Within CAM-B3LYP, rock-salt lithium chloride (space group Fm-3m) (on the r2SCAN structure) is found to have a calculated lowest direct bandgap of 10.90 eV. As measured, LiCl (Fm-3m) has a band gap of 9.4 eV (NaCl structure).

Within HSE06 with spin-orbit coupling, K3NaSn3Se8 (space group P4/nbm) (on the r2SCAN+rVV10 structure) is found to have a calculated lowest direct bandgap of 2.29 eV.

BeAlSiO5H (space group P2_1/c) was studied in B3LYP, where its calculated lowest direct bandgap equals 7.91 eV.

Within r2SCANh, rhombohedral perovskite cesium triiodogermanate is found to have a calculated lowest direct bandgap of 1.53 eV. In the lab, CsGeI3 (R3m) shows a band gap of 1.53 eV.

monoclinic zinc diarsenide (on the r2SCAN structure) was studied in r2SCANh, where its calculated lowest direct bandgap equals 0.95 eV. As measured, it has a band gap of 0.98 eV (300 K, exciton line in transmission plus binding energy).

Ho2Ba3P4S16 (space group Pbcn) was studied in HSE06+D3 (remark: 4f levels left out), where its calculated lowest direct bandgap equals 3.37 eV.

Within DD-RSH-CAM, rock-salt neodymium(III) nitride (on the r2SCAN structure) (remark: 4f levels left out) is found to have a calculated lowest direct bandgap of 0.44 eV.

Within RPBE, In(OH)3 (indium trihydroxide) (space group R-3) is found to have a calculated lowest direct bandgap of 2.80 eV. Measurements on In(OH)3 (Im-3) find a band gap of 5.17 eV.

Cu3N (tricopper nitride) (space group Pm-3m) was studied in HSE06+D3, where its calculated lowest direct bandgap equals 1.54 eV. As measured, Cu3N (Pm-3m) has a smallest direct gap of 2.15 eV (film, direct, activated reactive evaporation).

bixbyite-type dithulium trisulfide (on the r2SCAN structure) was studied in CAM-B3LYP (remark: 4f levels left out), where its calculated lowest direct bandgap equals 6.01 eV.

Within DFT-HSE06, Ba2SmInSe5 (space group Cmc21) (remark: 4f levels left out) is found to have a calculated lowest direct bandgap of 2.04 eV.

Within revTPSS, Ca3Cr2Si3O12 (space group Ia-3d) is found to have a calculated lowest direct bandgap of 2.75 eV.

Within r2SCANh, marcasite-type ruthenium diantimonide is found to have a calculated lowest direct bandgap of 1.01 eV. Experiment gives it a smallest direct gap of 0.79 eV (orthorhombic marcasite-type, single crystal, along c, infrared reflectivity).

Within G₀W₀@r2SCAN, plus r2SCAN's shift by spin-orbit coupling, Nb2Tl4S11 (space group P-1) (on the r2SCAN+rVV10 structure) is found to have a calculated lowest direct bandgap of 2.08 eV.

Tl6SeI4 (space group P4/mnc) (on the r2SCAN+rVV10 structure) was studied in CAM-B3LYP, where its calculated lowest direct bandgap equals 4.24 eV. Experimentally, it has a band gap of 1.86 eV.

Within r2SCAN+D3, tetragonal Pb2CsBr5 (space group I4/mcm) is found to have a calculated lowest direct bandgap of 3.67 eV.